Computed values

| compound | space group | functional | volume [Å³ per atom] | observed |
|---|---|---|---|---|
| Sc2O2(SO4) | I222 | PBE0 | 11.4 | - |
| bismuth telluroiodide | #156 | GGA-PBE | 42.9 | - |
| PrPt5 | #191 | GGA-PBE | 18.9 | volume 18.10 Å³/atom (diffraction) |
| alpha-magnesium hydride | - | r2SCAN meta-GGA | 10.0 | volume 10.27 Å³/atom (diffraction) |
| KLaMgMoO6 | #216 | r2SCAN meta-GGA | 12.2 | - |
| Li2FeO3 | #15 | r2SCAN+U | 8.3 | - |
| AlSiCN | #156 | r2SCANh | 10.6 | - |
| zinc telluride | #63 | r2SCAN+rVV10 | 24.3 | ZnTe (F-43m): volume 28.08 Å³/atom (diffraction) |